DFT results

[r2SCAN] rock-salt AgCl [Fm-3m]: longitudinal speed of sound = 3.35 km/s, transverse speed of sound = 1.23 km/s, Debye temperature = 148 K [observed: longitudinal speed of sound = 3.114 km/s (rock salt, 295 K, Hill average of single-crystal elastic constants, ultrasonic pulse), transverse speed of sound = 1.194 km/s (rock salt, 293 K, Hill average of single-crystal constants, ultrasonic pulse), Debye temperature = 180 K]
[RPBE] LaAu2Ge2 [I4/mmm]: longitudinal speed of sound = 3.41 km/s, transverse speed of sound = 1.70 km/s, Debye temperature = 201 K
[PBE] BaMn2As2 [I4/mmm]: longitudinal speed of sound = 3.88 km/s, transverse speed of sound = 2.25 km/s, Debye temperature = 263 K [observed: Debye temperature = 246 K (tetragonal ThCr2Si2-type, calorimetric, low-temperature heat capacity)]
[PBEsol] Y3Ga5O12 [Ia-3d]: longitudinal speed of sound = 6.96 km/s, transverse speed of sound = 3.80 km/s, Debye temperature = 559 K [observed: Debye temperature = 585 K (garnet, from elastic constants)]
[AM05] zinc-blende AlP: longitudinal speed of sound = 7.92 km/s, transverse speed of sound = 4.45 km/s, Debye temperature = 534 K [observed: Debye temperature = 687 K (300 K)]
[PBE] KCl: longitudinal speed of sound = 3.88 km/s, transverse speed of sound = 2.20 km/s, Debye temperature = 225 K [observed: longitudinal speed of sound = 3.88 km/s (sylvite, isotropic polycrystal average), transverse speed of sound = 2.178 km/s (NaCl structure, polycrystal, derived from elastic constants and density, VRH average), Debye temperature = 227 K (from elastic constants at ordinary temperatures)]
[revPBE] alpha-Zr [P63/mmc]: longitudinal speed of sound = 4.66 km/s, transverse speed of sound = 2.38 km/s, Debye temperature = 275 K [observed: longitudinal speed of sound = 4650 m/s (hexagonal, 298 K), transverse speed of sound = 2.25 km/s (polycrystal, 293 K), Debye temperature = 288 K (hexagonal)]
[optB86b-vdW] LuNi2B2C [I4/mmm]: longitudinal speed of sound = 5.88 km/s, transverse speed of sound = 2.96 km/s, Debye temperature = 446 K [observed: Debye temperature = 360 K (calorimetric, specific heat)]
[optB86b-vdW] rutile SnO2 [P42/mnm]: longitudinal speed of sound = 6.66 km/s, transverse speed of sound = 3.57 km/s, Debye temperature = 499 K [observed: longitudinal speed of sound = 7.046 km/s (single crystal, Voigt-Reuss-Hill average of ultrasonic elastic constants), transverse speed of sound = 3.81 km/s, Debye temperature = 555 K (single crystal, from elastic constants, from ultrasonic elastic constants)]
[vdW-DF-cx] bcc V: longitudinal speed of sound = 6.01 km/s, transverse speed of sound = 2.19 km/s, Debye temperature = 303 K [observed: longitudinal speed of sound = 6000 m/s, or 6 km/s (bcc), transverse speed of sound = 2.78 km/s (polycrystal, 295 K, ultrasonic interferometry), Debye temperature = 380 K (calorimetric, low-temperature limit)]
[optB88-vdW] hcp Os: longitudinal speed of sound = 5.76 km/s, transverse speed of sound = 3.38 km/s, Debye temperature = 459 K [observed: longitudinal speed of sound = 5750 m/s (polycrystal, 293 K), transverse speed of sound = 3340 m/s (hcp), Debye temperature = 500 K (compiled low-temperature limit)]
[rVV10] Na2Ti2Sb2O [I4/mmm]: longitudinal speed of sound = 4.42 km/s, transverse speed of sound = 2.40 km/s, Debye temperature = 286 K [observed: Debye temperature = 209 K (calorimetric, low-temperature heat capacity fit)]
[r2SCAN+D3] LuNiSi3 [Cmmm]: longitudinal speed of sound = 6.24 km/s, transverse speed of sound = 3.76 km/s, Debye temperature = 496 K
[r2SCAN] V2CAs MAX phase: longitudinal speed of sound = 7.64 km/s, transverse speed of sound = 4.41 km/s, Debye temperature = 637 K [observed: Debye temperature = 444 K (211 MAX phase, calorimetric)]
[MS2] cubic SrF2: longitudinal speed of sound = 5.36 km/s, transverse speed of sound = 2.92 km/s, Debye temperature = 383 K [observed: longitudinal speed of sound = 5.435 km/s (fluorite), transverse speed of sound = 2.857 km/s (fluorite, 298 K, Hill average of single-crystal constants, ultrasonic pulse), Debye temperature = 374.7 K (fluorite, 298 K, from elastic constants, Hill average of single-crystal constants, ultrasonic pulse)]
[revPBE+D3] orthopyroxene MnGeO3 (remark: D3 may have made this false): longitudinal speed of sound = 5.55 km/s, transverse speed of sound = 2.85 km/s, Debye temperature = 411 K [observed: Debye temperature = 230 K (orthopyroxene (enstatite type), calorimetric, from heat capacity between 15.6 and 29 K); MnGeO3 (ilmenite structure, R-3): longitudinal speed of sound = 6.96 km/s (polycrystal), transverse speed of sound = 3.61 km/s (polycrystal)]
[r2SCAN] cubic NiO: longitudinal speed of sound = 7.15 km/s, transverse speed of sound = 3.83 km/s, Debye temperature = 608 K [observed: longitudinal speed of sound = 6.58 km/s (298 K), transverse speed of sound = 3.65 km/s (298 K), Debye temperature = 595 K (single crystal, calorimetric, low-temperature specific heat)]
[r2SCAN+rVV10] CoSb2O6 [P42/mnm]: longitudinal speed of sound = 7.15 km/s, transverse speed of sound = 3.85 km/s, Debye temperature = 560 K
[r2SCAN+D3] Ti3SiC2 [P63/mmc]: longitudinal speed of sound = 9.42 km/s, transverse speed of sound = 5.80 km/s, Debye temperature = 836 K [observed: longitudinal speed of sound = 9.185 km/s (polycrystal, resonant ultrasound spectroscopy), transverse speed of sound = 5570 m/s (312 MAX phase), Debye temperature = 700 K]
[rVV10] Nb [Im-3m]: longitudinal speed of sound = 5.11 km/s, transverse speed of sound = 2.05 km/s, Debye temperature = 258 K [observed: longitudinal speed of sound = 4.92 km/s (polycrystal, 293 K), transverse speed of sound = 2.11 km/s (ultrasonic), Debye temperature = 277 K (low-temperature limit)]
[BEEF-vdW] BaFe2Se3 [Pnma]: longitudinal speed of sound = 3.04 km/s, transverse speed of sound = 1.68 km/s, Debye temperature = 185 K [observed: Debye temperature = 205 K (orthorhombic, double chains of edge-sharing FeSe4 tetrahedra, single crystal, calorimetric, heat capacity)]
[revPBE+D3] Ti2AlC MAX phase [P63/mmc]: longitudinal speed of sound = 8.80 km/s, transverse speed of sound = 5.54 km/s, Debye temperature = 768 K [observed: longitudinal speed of sound = 8500 m/s (211 MAX phase), transverse speed of sound = 5.423 km/s (polycrystal, resonant ultrasound spectroscopy), Debye temperature = 746 K (211 MAX phase, calorimetric)]
[r2SCAN+D3] trirutile NiTa2O6: longitudinal speed of sound = 6.34 km/s, transverse speed of sound = 3.34 km/s, Debye temperature = 486 K
[vdW-DF-cx] monoclinic Cu2GeS3 [Cc]: longitudinal speed of sound = 5.28 km/s, transverse speed of sound = 2.72 km/s, Debye temperature = 341 K [observed: longitudinal speed of sound = 5.66 km/s (298 K, ultrasonic), Debye temperature = 254 K (300 K)]